First-principles data

1. Co2S4Zn in No. 141, substitutional Mn on the Co site (Mn_Co), 1 of 8 replaced: DFT (PBE) M_tot per cell 2 Bohr magnetons, highest spin magnetic moment among all atomic sites 2.054 Bohr magnetons
2. Al4As5Ga4N2P in No. 8: DFT-LDA (remark: doubtful) direction-averaged hole mass m_h (harmonic mean) 0.459 m0
3. CMo(10-10) slab in No. 194, slab thickness = 7.6 Å: DFT (PBE) N(E) within ~0.2 eV of E_F 0.418 states/eV per atom
4. ordered Mg0.5Cd0.5S in No. 156, neutral Mg-site vacancy (V_Mg), 36-atom supercell, referenced to the pure elements: DFT (PBEsol) defect formation enthalpy ΔH_f 5.99 eV
5. AuCu3-type LuPd3, substitutional Ti on the Lu site (Ti_Lu), x_Ti = 25%: optB88-vdW (remark: doubtful) N(E) within ~0.4 eV of E_F 0.410 states/eV per atom
6. Pt8GeSi3 in C2/m: r2SCAN meta-GGA N(E) within ~0.4 eV of E_F 0.248 states/eV per atom
7. AgO4Re(001) slab in No. 88, slab thickness = 11.3 Å: r2SCAN meta-GGA average nearest-neighbor distance 1.876 Å, vertical distance between the film's topmost and bottommost nuclei 10.74 Å, minimum atomic pair distance r_min 1.734 Å
8. ordered W0.5Mo0.5S1.75Te0.25 in No. 156, substitutional As on the S site (As_S) (site 5 of 7), 1 of 21 replaced: PET-OMat-S+D3(BJ) (machine-learned potential) ΔE_sub 1.77 eV
9. Al3C3Zn in No. 160: DFT (PBEsol) volume 11.7 A^3/atom
10. Hf3ZrS5Se3 in Pm: DFT-LDA (remark: doubtful: it includes the strain energy of another functional's geometry) formation energy per atom -1.55 eV per atom
11. ordered InSb0.5As0.5 in No. 115: DFT (PBE) formation energy per atom -0.16 eV per atom
12. CuAu-I ordered InGaAs2 in P-4m2, Zn substituting for Ga, 1 in 8: DFT (PBEsol) cell length a 4.145 Å, lattice parameter c 5.901 Å, mean distance between the dopant and its 4 nearest neighbours 2.452 Å, relative variation of the volume per atom -0.535 %
13. CuLaOS in No. 129: B3LYP calculated max. energy gap near E_F 3.355 eV, calculated energy gap between occupied and unoccupied states 3.355 eV [measured: band gap = 3.14 eV (tetragonal layered CuLaOS-type, powder, optical absorption edge)]
14. SrCuSb in P63/mmc, (11-20) surface, 8.9 Å film: DFT (PBEsol) average nearest-neighbor distance 2.727 Å, vertical distance between the film's topmost and bottommost nuclei 6.907 Å, minimum atomic pair distance r_min 2.477 Å
15. S4V5(110) slab in No. 87, slab thickness = 18.8 Å: DFT (PBEsol) work function Φ 3.64 eV
16. ordered CaCd3Si0.5Ge0.5 in No. 99: DFT (PBEsol) cell length a 6.169 Å, lattice parameter c 5.976 Å